Calculated properties

Mg<sub>2</sub>CdTe<sub>3</sub> (Cc), (010) facet, slab thickness = 13.7 Å | r²SCAN+D3(BJ)-ATM | conduction band minimum below the vacuum level 3.39 eV
ordered Li<sub>2</sub>S<sub>0.5</sub>Se<sub>0.5</sub> (P4/mmm), (101) facet, slab thickness = 6.7 Å | vdW-DF2 | valence band maximum below the vacuum level 4.90 eV
CrPt<sub>3</sub> (P6<sub>3</sub>/mmc), (0001) facet, slab thickness = 4.5 Å | PBEsol+DMFT | maximum PM-phase persistent d-shell moment 4.117 μB | max. instantaneous d moment 4.241 μB
Nb<sub>6</sub>CN<sub>5</sub> (P-6m2), O atom occupying a N lattice site (O<sub>N</sub>) (site 2 of 3), 1/20 substitution | HSE | DOS within ~0.4 eV of E<sub>F</sub> 0.161 states/eV per atom
LuO<sub>2</sub> (C2/m) | GGA-PBEsol | Hill shear modulus 75.88 GPa | polycrystalline Young's modulus (Hill) 198.3 GPa | ν (Hill average) 0.307 | aggregate compressional wave velocity V<sub>P</sub> 5.328 km/s | v<sub>t</sub> (polycrystal) 2.813 km/s | elastic-constant Debye temperature T<sub>D</sub> 409.6 K
Cu<sub>7</sub>In<sub>6</sub> (R-3m) | GGA-PBEsol | cell volume per atom 16.2 Å^3/atom
AgAlO2 (P63/mmc) | HSE | calculated max. energy gap near E<sub>F</sub> 2.924 eV | calculated ε(lowest unoccupied) − ε(highest occupied) 2.924 eV [experiment: AgAlO2 (Pna21): band gap 2.83 eV]
Fr<sub>2</sub>RbGaF<sub>6</sub> (Fm-3m), Al atom occupying a Ga lattice site (Al<sub>Ga</sub>), 1/4 substitution | HSE | lattice parameter along the a axis 9.294 Å | doped-site bond distance d<sub>avg</sub>, averaged over the 6 nearest neighbours 1.833 Å | change in average atomic volume -0.943 %
TiNb<sub>2</sub>Mo (Fm-3m) | PET-OMAD-S (machine-learned potential) | bulk modulus B<sub>0</sub> 159 GPa
CaCu2O3 (Pmmn), N substituting for O (4-fold site), 1 in 24 | HSE (remark: doubtful: the cells may differ in a second way, such as a distortion that only some of them made, so their differences needn't come from the stated change) | energy of substitution 3.57 eV
HfTi<sub>3</sub>C<sub>2</sub>N<sub>2</sub> (P4mm), (110) facet, slab thickness = 4.4 Å | GGA-PBEsol | DOS within ~0.2 eV of E<sub>F</sub> 0.347 states/eV per atom
VTa2C2 (Immm) | GGA-PBEsol | DOS within ~0.4 eV of E<sub>F</sub> 0.466 states/eV per atom
SrCaU2O8 (P2/m), Cl substituting for O (site 2 of 4), 1 in 16 | PBEsol+U | net spin magnetisation per cell 1 μB | max. atomic spin moment m<sub>s</sub> 0.454 μB
Ti<sub>2</sub>FePtSb<sub>2</sub> (Fdd2), As atom occupying a Sb lattice site (As<sub>Sb</sub>), 1/8 substitution | HSE (remark: doubtful: it includes the strain energy of another functional's geometry) | energy of substitution -0.15 eV
RhPdBi<sub>4</sub> (P4/mmm), (101) facet, slab thickness = 3.9 Å | DFT-LDA (remark: doubtful: it includes the strain energy of another functional's geometry) | E<sub>surf</sub> 0.71 J m⁻²
ordered Sc<sub>0.75</sub>In<sub>0.25</sub>N (I4/mmm), (100) facet, slab thickness = 4.5 Å | DFT-LDA | valence band maximum below the vacuum level 4.29 eV